Simulation summary

RuCuAl in P3m1 (at 9 GPa) was studied in MACE-MPA-0 (machine-learned potential), where its wavenumber of the lowest-lying optical phonon at the Brillouin zone centre (negative if imaginary) equals 111.6 cm-1. Re3Rh5 in Pmm2 was studied in MACE-MPA-0 (machine-learned potential), where its wavenumber of the lowest-lying optical phonon at the Brillouin zone centre (negative if imaginary) equals 80.06 cm-1. Fe3AlO6 in R3 was studied in rigid-ion Morse (force field), where its wavenumber of the lowest-lying optical phonon at the Brillouin zone centre (negative if imaginary) equals 218.2 cm-1. As measured, YAlO3 (Pnma) has a refractive index of 1.97 (mean index). As measured, YAlO3 (orthorhombic distorted perovskite (Pbnm), Pnma) has an electronic permittivity of 3.677 (single crystal, along a, 300 K, spectroscopic ellipsometry). YAlO3 in Cm was studied in PBE, where its wavenumber of the lowest-lying optical phonon at the Brillouin zone centre (negative if imaginary) equals -112.5 cm-1, its mean clamped-ion dielectric constant equals 3.797 and its static refractive index n(0) averaged over directions equals 1.949. Within PBE, KYS2 in R-3m (-1.5% biaxial strain in the (0001) plane) is found to have a wavenumber of the lowest-lying optical phonon at the Brillouin zone centre (negative if imaginary) of 101.1 cm-1, a mean clamped-ion dielectric constant of 4.824, a static refractive index n(0) averaged over directions of 2.196 and a Δn (ne − no) of -0.277. Within MACE-MPA-0 (machine-learned potential), La3ScAl2O9 in Cmmm is found to have a wavenumber of the lowest-lying optical phonon at the Brillouin zone centre (negative if imaginary) of -99.98 cm-1. In experiments on MgH2 (alpha, rutile type, P42/mnm), the refractive index is 1.96 (at 589.3 nm, along c, optical measurement). cotunnite-type magnesium dihydride was studied in r2SCAN, where its wavenumber of the lowest-lying optical phonon at the Brillouin zone centre (negative if imaginary) equals 127.8 cm-1, its mean clamped-ion dielectric constant equals 4.961 and its static refractive index n(0) averaged over directions equals 2.227. CoCuSbP in P3m1 was studied in SevenNet-0 (machine-learned potential), where its wavenumber of the lowest-lying optical phonon at the Brillouin zone centre (negative if imaginary) equals 48.53 cm-1. An atomically thin sheet of InTe (indium(II) telluride) was studied in WC, where its wavenumber of the lowest-lying optical phonon at the Brillouin zone centre (negative if imaginary) equals 30.34 cm-1. C15 ScNi2 was studied in PET-MAD-S 1.6 (machine-learned potential), where its wavenumber of the lowest-lying optical phonon at the Brillouin zone centre (negative if imaginary) equals 122.4 cm-1. CsMgF3 in Pm-3m was studied in PBE, where its wavenumber of the lowest-lying optical phonon at the Brillouin zone centre (negative if imaginary) equals 140.6 cm-1, its mean clamped-ion dielectric constant equals 2.427, its static refractive index n(0) averaged over directions equals 1.558 and its Δn (ne − no) equals 0.000. Within PBEsol, LaAuAl3 in I4mm (at 1.5 GPa) is found to have a wavenumber of the lowest-lying optical phonon at the Brillouin zone centre (negative if imaginary) of 84.29 cm-1.